Q: What does r2SCAN meta-GGA give for Hf1 O4 Sn1 [R-3m, no. 166] (pressurized to 8 GPa)?
A: The crystallographic density D_x is 9.552 g cm⁻³, the ⟨d_NN⟩ is 2.155 angstrom and the shortest interatomic distance involving Sn is 2.156 angstrom.

Task: estimate the DFT (PBEsol) result for HfO2 [Pbca].
Answer: crystallographic density D_x 8.989 g cm⁻³, ⟨d_NN⟩ 2.042 angstrom, unit cell dimension a 5.510 angstrom, unit-cell edge length b 9.844 angstrom, unit-cell edge length c 5.736 angstrom and mean distance d_avg of the 6 nearest atoms from the Hf site 2.083 angstrom
Experiment gives HfO2 (Pbca) a = 5.06, b = 10.017, c = 5.228 Å (diffraction, on the paper's own axes). Experiment gives HfO2 (phase not stated) a density of 10.108 g/cm³ (X-ray diffraction).

Task: estimate the DFT (PBE) result for Ag2 I6 Pb1 Sn1 [P4/m, no. 83].
Answer: crystallographic density D_x 4.954 g cm⁻³, ⟨d_NN⟩ 3.179 angstrom, unit cell dimension a 8.560 angstrom, unit-cell edge length c 5.961 angstrom and mean distance d_avg of the 4 nearest atoms from the Ag site 3.523 angstrom

Task: estimate the DFT (PBEsol) result for La1 O6 Sc2 Ti1 [P-3m1, no. 164].
Answer: crystallographic density D_x 4.713 g cm⁻³, ⟨d_NN⟩ 2.082 angstrom, unit cell dimension a 3.572 angstrom, unit-cell edge length c 11.88 angstrom and mean distance d_avg of the 6 nearest atoms from the Ti site 2.180 angstrom

Task: estimate the r2SCAN meta-GGA result for Ge1 Hf1 O7 Sc2 [Cm, no. 8].
Answer: crystallographic density D_x 5.060 g cm⁻³, ⟨d_NN⟩ 1.876 angstrom, unit cell dimension a 6.602 angstrom, unit-cell edge length b 8.788 angstrom, unit-cell edge length c 5.233 angstrom and lattice angle β of the conventional cell 101.7 degrees

Task: estimate the r2SCAN meta-GGA result for In2 O7 Si2 [Fd-3m, no. 227].
Answer: crystallographic density D_x 6.298 g cm⁻³, ⟨d_NN⟩ 1.864 angstrom, unit cell dimension a 9.432 angstrom and mean distance d_avg of the 6 nearest atoms from the Si site 1.797 angstrom
As measured, it has a = 9.413 Å (powder, X-ray diffraction). As measured, In2 O7 Si2 (C2/m) has a density of 5112 kg/m³.

Q: What does r2SCAN meta-GGA give for Hg1 S1 Te4 [Pmmn, no. 59]?
A: The crystallographic density D_x is 6.223 g cm⁻³, the ⟨d_NN⟩ is 2.747 angstrom, the unit cell dimension a is 6.104 angstrom, the unit-cell edge length b is 8.666 angstrom, the unit-cell edge length c is 7.496 angstrom and the average first-shell bond length around the Te site is 2.743 angstrom.

Q: What does DFT (PBE) give for Li4SbNbO6 [C2]?
A: The crystallographic density D_x is 4.306 g cm⁻³, the ⟨d_NN⟩ is 2.064 angstrom, the unit cell dimension a is 5.473 angstrom, the unit-cell edge length b is 9.659 angstrom, the unit-cell edge length c is 5.206 angstrom and the lattice angle β of the conventional cell is 108.5 degrees.